Calculated properties

[PBEsol] tetragonal Cr₄Ga in I4/m: formation energy per atom = -0.02 eV atom⁻¹
[PET-OMat-S+D3(BJ) (machine-learned potential)] rhombohedral KSnSb in R3m: lowest optical phonon frequency at Γ (imaginary shown as negative) = 86.77 1/cm
[r2SCAN] trigonal NbWTiO₉ in P3m1, on the lattice of NbWIrO9: mean nearest-neighbour distance = 1.869 Å, avg. NN distance at the Ti site (6 neighbors) = 1.898 Å
[mBEEF] trigonal WPt₂S₂Se₄ in P3m1 (remark: doubtful: it includes the strain energy of another functional's geometry): formation energy per atom = -0.29 eV atom⁻¹
[r2SCAN] monoclinic Ge₂BiSbS₅ in Cm: density = 4.674 g/cm³, mean nearest-neighbour distance = 2.460 Å, a = 12.42 Å, length of lattice vector b = 5.531 Å, unit cell dimension c = 8.712 Å, cell angle beta (conventional cell) = 130.9 °
[r²SCAN+rVV10] rhombohedral BeCd₃S₂Se₂ in R3m, +0.5% biaxial strain in the (10-10) plane: energy relative to the unstrained structure = 0.343 meV per atom, mean biaxial stress (tension positive) = 0.462 GPa
[PBEsol+D3(BJ)] rhombohedral ordered Mg₀.₅Cd₀.₂₅Zn₀.₂₅S in R3m: mean atomic volume = 21.6 Å3/atom
[PBEsol] Ag2In2SSe3 in C2: mean atomic volume = 26.3 Å3/atom
[PBEsol+SOC] rhombohedral CaPdH₆ in R3̄m (remark: without LO-TO splitting): top zone-centre optical mode = 1975 1/cm
[PET-OMat-S (machine-learned potential)] B4 zinc(II) oxide, +1.5% shear strain between [1-100] and [11-20] (remark: without LO-TO splitting): top zone-centre optical mode = 513 1/cm [measured: ZnO (P63mc): highest zone-centre phonon 552 cm⁻¹ (the silent B1 mode, at 10 K, by inelastic neutron scattering, on a single crystal)]
[SevenNet-0 (machine-learned potential)] tetragonal ScTi₂PdN in I4/mcm: lowest optical phonon frequency at Γ (imaginary shown as negative) = 39.79 1/cm
[PBEsol] orthorhombic Ta₂V₂CN in Imm2: B0 = 224 GPa
[PBEsol] wurtzite gallium(III) arsenide: mean atomic volume = 22.6 Å3/atom [measured: GaAs (F-43m): volume 22.59 Å³/atom (diffraction)]
[r2SCAN] rhombohedral Cd₃Hg₂Zn₂Te₇ in R3m: mean atomic volume = 33.4 Å3/atom
[PBEsol] orthorhombic LuAlSi in Cmcm: formation energy per atom = -0.64 eV atom⁻¹
[PBEsol] monoclinic ordered Hf₀.₅Ti₀.₅NbC₂ in P2/m: calculated band gap Eg = 0.00 eV
[rVV10] monoclinic SnPtS₂Se₂ in C2/m, -1.6% uniaxial strain along [001]: mean atomic volume = 23.7 Å3/atom
[r2SCAN] Li2InGaSe4 in I-4, at 8 GPa: mean atomic volume = 21.3 Å3/atom
[PBEsol] tetragonal ordered Cs₀.₅K₀.₅NaTe in P4mm: lowest optical phonon frequency at Γ (imaginary shown as negative) = 50.18 1/cm, mean clamped-ion dielectric constant = 4.438, Tr(κL)/3 at 300 K = 0.663 W/(m K), lattice thermal conductivity κ⊥ (normal to c) at 300 K = 0.782 W/(m K), c-axis phonon thermal conductivity κph at T = 300 K = 0.427 W/(m K), mean phonon thermal conductivity κph at 300 K, excluding phonon-isotope scattering = 0.664 W/(m K)
[HSE06] orthorhombic Zr₂CuP in Amm2: formation energy per atom = -0.94 eV atom⁻¹
[r2SCAN] tetragonal MnSi₂ (manganese disilicide) in P4/mmm: formation energy per atom = -0.20 eV atom⁻¹
[PBEsol] trigonal ordered Cs₀.₅K₂.₅Bi in P3m1: lowest optical phonon frequency at Γ (imaginary shown as negative) = 25.74 1/cm
[MACE-MPA-0 (machine-learned potential)] Ta2V2CN3 in P3m1: formation energy per atom = -0.78 eV atom⁻¹
[PET-OMAD-S (machine-learned potential)] wurtzite zinc(II) sulfide, -1% biaxial strain in the (10-10) plane: energy relative to the unstrained structure = 1.679 meV per atom, mean biaxial stress (tension positive) = -1.404 GPa
[LAK] Nb3CrC4 in Pm-3m: net magnetic moment μ = 0.30 Bohr magnetons per atom
[r²SCAN+D3(BJ)] tetragonal K₂BaTa₂O₇ in I4/mmm (remark: without LO-TO splitting): top zone-centre optical mode = 824 1/cm
[r2SCAN] chalcopyrite zinc tin phosphide in I4̄2d, +1.6% uniaxial strain along [001], other dimensions held: energy relative to the unstrained structure = 2.055 meV per atom, uniaxial stress σ (positive in tension) = 1.803 GPa
[MS0] cubic NbRu₂Al in Fm3̄m: density of states within about 0.2 eV of the Fermi energy = 0.036 states/eV per atom
[r2SCAN] tetragonal Mn₂GeS₄ in I4̄2m (remark: doubtful: it relaxed to a cell whose proportions differ from the given one's by over 8%): speed of sound (longitudinal, polycrystalline) = 4.199 km/s, speed of sound (shear waves, polycrystal) = 2.196 km/s, Debye characteristic temperature from elastic data = 257.7 K
[HSEsol] tetragonal MgScZr in I4mm: calculated band gap Eg = 0.00 eV
[mBEEF] tetragonal In₂GaP₃ in I4̄m2, -2.25% biaxial strain in the (001) plane: calculated direct gap Eg,dir = 1.401 eV
[SevenNet-l3i5 (machine-learned potential)] rhombohedral ordered Cd₀.₂Hg₀.₈Se₀.₂Te₀.₈ in R3m, +3% biaxial strain in the (11-20) plane: lowest optical phonon frequency at Γ (imaginary shown as negative) = 17.26 1/cm